Simulation summary

Hg4Se3Te [Pmm2] by r2SCAN -> bulk modulus B 47 GPa
TiSiO4 [P2] by rigid-ion Morse (force field) -> bulk modulus B 18 GPa
KLaHf2Se6 [P4/mmm] by MACE-MPA-0 (machine-learned potential) -> bulk modulus B 58 GPa
GaBP2 [P-4m2] by MACE-MPA-0 (machine-learned potential) -> bulk modulus B 96 GPa
wurtzite HgS, from an initial WZ structure by Stillinger-Weber (force field) -> bulk modulus B 69 GPa [observed: HgS (phase not stated): bulk modulus = 68.6 GPa]
In2GaAlSb4 [Pmm2] by PBE -> bulk modulus B 41 GPa
rock-salt SnSe [Fm-3m] by LDA -> bulk modulus B 61 GPa [observed: SnSe (alpha-SnSe, GeS type, orthorhombic Pnma): bulk modulus = 31.1 GPa (synchrotron powder XRD in DAC)]
zinc-blende GaAs [F-43m] by PBEsol -> bulk modulus B 67 GPa [observed: bulk modulus = 75.5 GPa (zincblende, 300 K)]
Fe4PbSi3 [R3] by PET-OMat-S (machine-learned potential) -> bulk modulus B 129 GPa
Ba3Y2O5F2 [I4/mmm] by SevenNet-0 (machine-learned potential) -> bulk modulus B 85 GPa
rock-salt VN [Fm-3m], on the lattice of TiN by PET-OMat-S (machine-learned potential) -> bulk modulus B 199 GPa [observed: VN (B1, Fm-3m): bulk modulus = 268 GPa (film on MgO substrate)]
FeCoPtPd [Pmmm] by EAM (force field) -> bulk modulus B 209 GPa
Sc2InY2N5 [R-3m] by PET-OMat-S (machine-learned potential) -> bulk modulus B 169 GPa
simple cubic Bi by PBE -> bulk modulus B 47 GPa [observed: Bi (R-3m): bulk modulus = 31.3 GPa (cast)]
LaH2F [P6/mmm] by PW91 -> bulk modulus B 56 GPa
MgGeN2 [P3m1] by PBEsol -> bulk modulus B 140 GPa